lead monotelluride (space group P63/mmc) by r2SCAN+rVV10 => V/N 42.2 Å^3/atom [measured: PbTe (Fm-3m): volume = 33.61 Å³/atom (298 K, diffraction)]
Dy2Pt9Ge3 (space group C2/c) by r²SCAN => V/N 16.7 Å^3/atom